First-principles data

MgLaCo2Sb2 in P-3m1 by MS0 -> formation energy per atom -0.48 eV per atom
CaGeAs2O8 in C2/m by PBEsol -> calculated energy gap 2.55 eV
HfNi2As2 in I4/mmm by rSCAN (remark: doubtful: it includes the strain energy of another functional's geometry) -> formation energy per atom -0.46 eV per atom
K2TiWN4 in I-4 by PBEsol (remark: without LO-TO splitting) -> maximum zone-center phonon frequency (no LO-TO splitting) 1027 cm-1
PuPt2 in Fd-3m by r²SCAN -> average volume per atom 19.0 Å³/atom [lab value: volume 18.53 Å³/atom (diffraction)]
fluorite-type SiO2 by LDA -> calculated energy gap 1.90 eV [lab value: SiO2 (phase not stated): band gap 9.0 eV (300 K)]
Sr4Li3AgTe4F4 in I-42m, uniaxial strain ∥ [110]: -3% by r²SCAN -> m_e* 0.35 m₀
CrPt6Cu in Fm-3m, P = 4 GPa by LDA -> net magnetization 0.27 Bohr magnetons per atom
In4AlP3SbAs in Cm, ordered, space group P1, 67% unlike pairs by r²SCANh -> calculated energy gap 1.18 eV
BaLa2Co in R-3m by PET-OMat-S (machine-learned potential) -> average volume per atom 37.6 Å³/atom
La3Hg2Sn4 in C2/m by r²SCAN+rVV10 -> formation energy per atom -0.75 eV per atom
Co2FeB2 in P4/mbm by PBEsol+DMFT -> maximum PM-phase persistent d-shell moment 1.078 μ_B, max. instantaneous d moment 1.990 μ_B, effective mass enhancement 1.994
B4 ZnO, (10-10) in-plane biaxial strain of -1.2% by r²SCAN -> average volume per atom 11.8 Å³/atom [lab value: unstrained ZnO (P63mc): volume 11.90 Å³/atom (298 K, diffraction)]
AgTlTe2 in I-42d by SCAN (remark: doubtful: it includes the strain energy of another functional's geometry) -> formation energy per atom -0.11 eV per atom [lab value: AgTlTe2 (phase not stated): formation enthalpy -62.1 kJ/mol (298 K, EMF)]
Sc2Ti2O7 in Fd-3m by HSE06 -> average volume per atom 10.7 Å³/atom
CuIrBr6 in C2/m by r²SCAN+D3(BJ) -> electronic density of states near the Fermi level (within about 0.2 eV) 0.864 states/eV per atom, maximum local spin moment 0.000 μ_B
PdCu2Ag in P4/mmm by PET-OMat-S (machine-learned potential) -> c44 74.52 GPa, Poisson's ratio from the Hill-averaged bulk and shear moduli 0.361, aggregate compressional wave velocity V_P 4.294 km/s, aggregate shear-wave velocity V_S 2.003 km/s, elastic Debye temperature θ_D 277.5 K
CoNi2Ga3 in P4/mmm by PBEsol -> c33 198.6 GPa, c44 102.1 GPa, Poisson's ratio from the Hill-averaged bulk and shear moduli 0.369, aggregate compressional wave velocity V_P 5.290 km/s, aggregate shear-wave velocity V_S 2.406 km/s, elastic Debye temperature θ_D 355.4 K
URh2Pb2 in I4/mmm by PBEsol -> net magnetization 0.00 Bohr magnetons per atom
Co2PdFe9 in P4/mmm by SevenNet-0 (machine-learned potential) -> c44 69.84 GPa, Poisson's ratio from the Hill-averaged bulk and shear moduli 0.431, aggregate compressional wave velocity V_P 5.859 km/s, aggregate shear-wave velocity V_S 2.033 km/s, elastic Debye temperature θ_D 300.0 K
Pb6GeSi5 in P3m1 by LDA -> calculated energy gap 0.00 eV
TiMoN2 in P-3m1 by r²SCAN (remark: doubtful) -> ⟨v_F⟩ 3.427 10⁵ m/s
CoNi4Ru2Ge4 in P3m1 by r²SCAN -> calculated energy gap 0.00 eV
In2Se in C2/m by PBEsol -> formation energy per atom -0.25 eV per atom
Y2Cu2In in P4/mbm, +2.4% strain along [110], no Poisson relaxation by SG4 -> electronic density of states near the Fermi level (within about 0.2 eV) 0.785 states/eV per atom, E(ε) − E(0) 3.963 meV/atom, uniaxial stress (tension positive) 2.747 GPa
In3AlN2As2 in Pmm2 by LAK -> electronic density of states near the Fermi level (within about 0.2 eV) 0.120 states/eV per atom
URhGa5 in P4/mmm, +2.4% strain along [100], no Poisson relaxation by MS1 -> electronic density of states near the Fermi level (within about 0.2 eV) 0.606 states/eV per atom
Sr2Bi2O2S3 in C2/m by EV93 -> calculated energy gap 1.87 eV
K2Cu in P6/mmm by r²SCAN+SOC -> electronic density of states near the Fermi level (within about 0.2 eV) 0.393 states/eV per atom, ⟨v_F⟩ 6.409 10⁵ m/s
GdCdAsO in P4/nmm, ε_biax = -2.4% in the (001) plane, all other strains zero by HSE06 -> maximum local spin moment 6.848 μ_B
Co4ZnGaN2 in P-6m2 by vdW-DF-cx -> electronic density of states near the Fermi level (within about 0.2 eV) 0.494 states/eV per atom
Ti2SnPtS8 in P2/m by GFN1-xTB (tight binding) (remark: doubtful: it relaxed to a cell whose proportions differ from the given one's by over 8%) -> average volume per atom 16.6 Å³/atom